ordered Sn0.5Si0.5O2 (space group I-4, #82) | r2SCAN meta-GGA (remark: without LO-TO splitting) | top zone-centre optical mode 970 cm-1
ordered Mg1.5Zn0.5Au (space group P4/mmm, #123) | r2SCAN meta-GGA | volume per atom 17.5 Å³ per atom
Ta2Ti2VN5 (space group P-6m2, #187) | SCAN | density of states within about 0.2 eV of the Fermi energy 0.504 states/eV per atom
Zr2VC3 (space group I4/mmm), on the lattice of Zr2TiC3 | HISS | density of states within about 0.2 eV of the Fermi energy 0.277 states/eV per atom
RbNa2AuO2 (space group Pnnm, #58) | LDA+U | volume per atom 17.6 Å³ per atom [observed: volume 18.90 Å³/atom (diffraction)]
NbMo4Si (space group Amm2, #38), +2% uniaxial deformation along [001] | GGA-PBEsol (remark: without LO-TO splitting) | top zone-centre optical mode 318 cm-1
VW2N3 (space group Cm, #8) | HSE06 hybrid DFT | calculated band gap E_g 0.00 eV
ordered Cs0.5K0.5CdAs0.25P0.75 (space group Cm, #8), 1 GPa | BLYP+D3(BJ) | calculated smallest valence-to-conduction band gap at the same k-point 0.260 eV
ordered LiAlS0.5Se1.5 (space group C2, #5) | HSE06 hybrid DFT | volume per atom 22.3 Å³ per atom
ordered CdS0.25Se0.25Te0.5 (space group R3m, #160), under biaxial strain of -0.5% in the (0001) plane | r2SCAN meta-GGA | volume per atom 30.8 Å³ per atom
ordered Ga0.8Al0.2P0.8Sb0.2 (space group Imm2, #44), (001) in-plane biaxial strain of -3%, no out-of-plane cell relaxation | HSE06 hybrid DFT (remark: without LO-TO splitting) | top zone-centre optical mode 481 cm-1
BiSb3STe5 (space group Pm) | vdW-DF-cx | calculated smallest valence-to-conduction band gap at the same k-point 0.153 eV
BaIn2P2 (space group R-3m, #166) | GGA-PBEsol | B_0 53 GPa
ScAu2AgGa2 (space group P-3m1, #164) | AM05 | density of states within about 0.2 eV of the Fermi energy 0.473 states/eV per atom
delafossite copper aluminum oxide (space group R-3m, #166), -1% uniaxial deformation along [0001] | PET-OMat-S (machine-learned potential) | ΔE vs. the undeformed cell 1.555 meV/atom | uniaxial stress (+ tensile, − compressive) -4.920 GPa
ZrNiCuSi2 (space group I-4m2), +1.2% uniaxial strain along [100] | GGA-PBEsol | density of states within about 0.2 eV of the Fermi energy 0.278 states/eV per atom | ΔE vs. the undeformed cell 1.150 meV/atom | uniaxial stress (+ tensile, − compressive) 2.337 GPa
AlIn3N2PAs (space group P1, #1), -3% uniaxial deformation along [001] | M08-SO | calculated band gap E_g 2.88 eV
Na2CaGeCl6 (space group R3, #146), 0.5 GPa | r2SCAN meta-GGA | lowest Γ-point phonon frequency excluding acoustic modes (imaginary reported as negative) 80.24 cm-1 | average ε_∞ 3.132 | n_∞ (orientational average) 1.770 | linear birefringence (e-ray index minus o-ray index) 0.004
beryllium sulfide (space group P-3m1, #164) | r2SCAN+D3(BJ) | volume per atom 15.6 Å³ per atom
VInF3 (space group Pm-3m, #221) | PBEsol+SOC | magnetization M 0.00 μB per atom
CaRhAs (space group P-6m2) | rMS-RPBEl | volume per atom 21.5 Å³ per atom
NbVN (space group P4/nmm, #129) | r2SCAN meta-GGA | ρ(300 K) 18.7 micro-ohm cm
In2BiSbS2 (space group Cm, #8), -3% uniaxial deformation along [010] | SevenNet-0+D3(BJ) (machine-learned potential) | ΔE vs. the undeformed cell 1.528 meV/atom | uniaxial stress (+ tensile, − compressive) -0.645 GPa
Cr3Ge (space group Pm-3n), -4.5% biaxial strain in the (111) plane, other dimensions held | r2SCAN meta-GGA | lowest Γ-point phonon frequency excluding acoustic modes (imaginary reported as negative) 185.0 cm-1